crystal  space group  case  observed  functional  remark  result
ScAuAg2  I4/mmm, #139  -  -  GGA-PBEsol  -  lattice parameter along the a axis 4.074 Å; lattice parameter c 8.382 Å; crystal density 10.93 g/cm³; mean nearest-neighbor separation 2.881 Å
GaAlSb2  R3m, #160  -  -  HSE  -  lattice parameter along the a axis 4.352 Å; lattice parameter c 42.65 Å; crystal density 4.846 g/cm³; mean nearest-neighbor separation 2.663 Å
Al7NAs6  R3, #146  -  -  r²SCAN  -  lattice parameter along the a axis 10.22 Å; lattice parameter c 9.498 Å; crystal density 3.782 g/cm³; mean nearest-neighbor separation 2.261 Å
LuO3  Cmcm  -1% biaxial strain in the (001) plane  -  r²SCAN  -  lattice parameter along the a axis 3.819 Å; lattice parameter b 12.85 Å; lattice parameter c 3.620 Å; crystal density 8.335 g/cm³; mean nearest-neighbor separation 1.741 Å; shortest Lu–neighbor distance in the first coordination shell 2.157 Å
Al2B  P-3m1, #164  -  -  r²SCAN  -  lattice parameter along the a axis 2.943 Å; lattice parameter c 10.04 Å; crystal density 2.855 g/cm³; mean nearest-neighbor separation 2.285 Å
SnTe  R-3m  -  SnTe (Fm-3m): density 6.478 g/cm³  r2SCAN+rVV10  -  lattice parameter along the a axis 4.298 Å; lattice parameter c 25.17 Å; crystal density 6.095 g/cm³; mean nearest-neighbor separation 2.935 Å; shortest Sn–neighbor distance in the first coordination shell 2.935 Å; distance from Sn to its farthest first-shell neighbor 2.935 Å
AgInCl4  I-4, #82  under 3 GPa  -  HSE  -  lattice parameter along the a axis 5.288 Å; lattice parameter c 11.23 Å; crystal density 3.855 g/cm³; mean nearest-neighbor separation 2.394 Å
Ni6Ge2Si  P-62m  -1% biaxial strain in the (0001) plane  -  GGA-PBEsol  -  lattice parameter along the a axis 6.306 Å; lattice parameter c 2.963 Å; crystal density 8.551 g/cm³; mean nearest-neighbor separation 2.315 Å; shortest Ni–neighbor distance in the first coordination shell 2.259 Å; distance from Ni to its farthest first-shell neighbor 2.963 Å
ZrS2  P6_3mc, #186  +3.6% axial strain in the [0001] direction  unstrained ZrS2 (C6 (CdI2 type), P-3m1): density 3.87 g/cm³ (298 K)  HSE06+D3  -  lattice parameter along the a axis 3.660 Å; lattice parameter c 12.57 Å; crystal density 3.539 g/cm³; mean nearest-neighbor separation 2.557 Å; shortest Zr–neighbor distance in the first coordination shell 2.557 Å; distance from Zr to its farthest first-shell neighbor 2.558 Å
Ga2AlAs3  P3m1, #156  -  -  r²SCAN  -  lattice parameter along the a axis 4.011 Å; lattice parameter c 9.820 Å; crystal density 4.749 g/cm³; mean nearest-neighbor separation 2.454 Å
LaPbSbO6  P312, #149  under biaxial strain of +2% in the (11-20) plane  -  r²SCAN  -  lattice parameter along the a axis 5.526 Å; lattice parameter c 5.284 Å; crystal density 6.839 g/cm³; mean nearest-neighbor separation 2.072 Å; shortest Pb–neighbor distance in the first coordination shell 2.158 Å; distance from Pb to its farthest first-shell neighbor 2.192 Å
Nb2WMoC4  P3m1  -  -  r²SCAN  -  lattice parameter along the a axis 2.976 Å; lattice parameter c 11.42 Å; crystal density 9.738 g/cm³; mean nearest-neighbor separation 2.208 Å
SrAu2Al3  P6/mmm, #191  -  -  r²SCAN  -  lattice parameter along the a axis 5.673 Å; lattice parameter c 4.292 Å; crystal density 7.807 g/cm³; mean nearest-neighbor separation 2.796 Å; average bond length from Au to its 6 closest atoms 2.700 Å
In2AlBAs4  Amm2, #38  under 1 GPa  -  r²SCAN  -  lattice parameter along the a axis 3.969 Å; lattice parameter b 7.942 Å; lattice parameter c 11.52 Å; crystal density 5.188 g/cm³; mean nearest-neighbor separation 2.323 Å; shortest B–neighbor distance in the first coordination shell 2.141 Å
TaMoAs2  Imm2, #44  under biaxial strain of +2% in the (100) plane  -  r²SCAN  -  lattice parameter along the a axis 3.323 Å; lattice parameter b 3.497 Å; lattice parameter c 11.81 Å; crystal density 10.32 g/cm³; mean nearest-neighbor separation 2.595 Å; shortest As–neighbor distance in the first coordination shell 2.580 Å
MnVCo6Ga4  C2/m  -  -  GGA-PBEsol  -  lattice parameter along the a axis 8.030 Å; lattice parameter b 5.698 Å; lattice parameter c 6.325 Å; crystal density 8.946 g/cm³; mean nearest-neighbor separation 2.423 Å; conventional unit cell angle β 108.7 degrees
D022 TaAl3  I4/mmm, #139  -  a = 3.842, c = 8.553 Å (D022), density 7.02 g/cm³ (298 K)  r²SCAN  -  lattice parameter along the a axis 3.836 Å; lattice parameter c 8.504 Å; crystal density 6.951 g/cm³; mean nearest-neighbor separation 2.712 Å; shortest Al–neighbor distance in the first coordination shell 2.712 Å; distance from Al to its farthest first-shell neighbor 2.863 Å
Ti3Fe2Ni  P4/mmm, #123  -  -  r²SCAN  -  lattice parameter along the a axis 2.947 Å; lattice parameter c 8.905 Å; crystal density 6.740 g/cm³; mean nearest-neighbor separation 2.550 Å; average bond length from Ti to its 8 closest atoms 2.559 Å
In4AlAs3Sb2  R3m, #160  under biaxial strain of +0.75% in the (0001) plane  -  r²SCAN  -  lattice parameter along the a axis 4.416 Å; lattice parameter c 53.75 Å; crystal density 5.237 g/cm³; mean nearest-neighbor separation 2.661 Å; shortest As–neighbor distance in the first coordination shell 2.633 Å; distance from As to its farthest first-shell neighbor 2.684 Å
Al8Si  I4/mmm, #139  -  -  r²SCAN  -  lattice parameter along the a axis 8.519 Å; lattice parameter c 3.873 Å; crystal density 2.882 g/cm³; mean nearest-neighbor separation 2.785 Å
Zr2SnPtSe8  P3m1  -  -  r2SCAN+D3(BJ)  -  lattice parameter along the a axis 3.774 Å; lattice parameter c 23.94 Å; crystal density 6.344 g/cm³; mean nearest-neighbor separation 2.649 Å; shortest Se–neighbor distance in the first coordination shell 2.523 Å; distance from Se to its farthest first-shell neighbor 2.699 Å
ZrSn2S5Se  P3m1  -  -  r2SCAN+D3(BJ)  -  lattice parameter along the a axis 3.690 Å; lattice parameter c 17.88 Å; crystal density 4.473 g/cm³; mean nearest-neighbor separation 2.585 Å
KAlSeTe  I212121  -  -  r²SCAN  -  lattice parameter along the a axis 7.302 Å; lattice parameter b 7.628 Å; lattice parameter c 9.394 Å; crystal density 3.461 g/cm³; mean nearest-neighbor separation 2.688 Å; shortest Te–neighbor distance in the first coordination shell 2.622 Å
In2Ga2AsP2Sb  P2  at 1 GPa  -  r²SCAN  -  lattice parameter along the a axis 5.847 Å; lattice parameter b 5.903 Å; lattice parameter c 5.860 Å; crystal density 5.154 g/cm³; mean nearest-neighbor separation 2.479 Å; shortest As–neighbor distance in the first coordination shell 2.487 Å
VRuAu2  P4/mmm, #123  -  -  r²SCAN  doubtful: two programs disagree under PBEsol  lattice parameter along the a axis 3.861 Å; mean nearest-neighbor separation 2.730 Å
L12 TiIr3  -  under 5 GPa  TiIr3 (AuCu3 type, Pm-3m) at ambient pressure: a = 3.85 Å  r²SCAN  -  lattice parameter along the a axis 3.832 Å; crystal density 18.44 g/cm³; mean nearest-neighbor separation 2.709 Å; shortest Ti–neighbor distance in the first coordination shell 2.709 Å; distance from Ti to its farthest first-shell neighbor 2.709 Å; relative volume change -1.501 %
BaPbWO6  P312, #149  under 6 GPa  -  r²SCAN  -  lattice parameter along the a axis 5.496 Å; lattice parameter c 5.256 Å; crystal density 7.542 g/cm³; mean nearest-neighbor separation 2.024 Å; shortest O–neighbor distance in the first coordination shell 1.919 Å; distance from O to its farthest first-shell neighbor 2.144 Å
In5P2As2Sb  Cm  -  -  r²SCAN  -  lattice parameter along the a axis 14.35 Å; lattice parameter b 4.326 Å; lattice parameter c 10.58 Å; crystal density 5.279 g/cm³; mean nearest-neighbor separation 2.604 Å; conventional unit cell angle β 119.6 degrees
Cs3Ag3P2  R-3m, #166  -  -  r²SCAN  -  lattice parameter along the a axis 6.398 Å; lattice parameter c 21.57 Å; crystal density 5.109 g/cm³; mean nearest-neighbor separation 2.928 Å
ZrNb4VN6  R3  -  -  r²SCAN  -  lattice parameter along the a axis 5.154 Å; lattice parameter c 16.51 Å; crystal density 7.843 g/cm³; mean nearest-neighbor separation 2.177 Å
orthorhombic WSnO4  -  under biaxial strain of +1% in the (001) plane  WSnO4 (Pnna): a = 5.627, b = 11.649, c = 4.997 Å (diffraction, on the paper's own axes)  HSE  -  lattice parameter along the a axis 5.706 Å; lattice parameter b 11.82 Å; lattice parameter c 4.996 Å; crystal density 7.224 g/cm³; mean nearest-neighbor separation 1.882 Å; shortest Sn–neighbor distance in the first coordination shell 2.188 Å
SnGe  Imm2, #44  -  -  r²SCAN  -  lattice parameter along the a axis 4.334 Å; lattice parameter b 12.95 Å; lattice parameter c 6.145 Å; crystal density 5.530 g/cm³; mean nearest-neighbor separation 2.562 Å